{"compound": "BaO9Ti4", "space_group": "Pmmn, orthorhombic", "method": "r²SCAN+rVV10", "volume [Å³ per atom]": 12.3}
{"compound": "H4Mg10O18Si3", "space_group": "Pnn2, orthorhombic", "method": "r²SCAN+D4", "bulk modulus [GPa]": 155, "measured": "H4Mg10O18Si3 (superhydrous B, Pnnm): bulk modulus 153.83 GPa (Hill average of single-crystal elastic constants)"}
{"compound": "Cl5Ta", "space_group": "C2/m, monoclinic", "method": "SCAN", "volume [Å³ per atom]": 27.4, "measured": "volume 26.38 Å³/atom (193 K, diffraction)"}
{"compound": "InP2Se6Tl", "space_group": "P-1, triclinic", "method": "DFT (PBEsol)", "volume [Å³ per atom]": 26.2, "measured": "volume 26.06 Å³/atom (175 K, diffraction)"}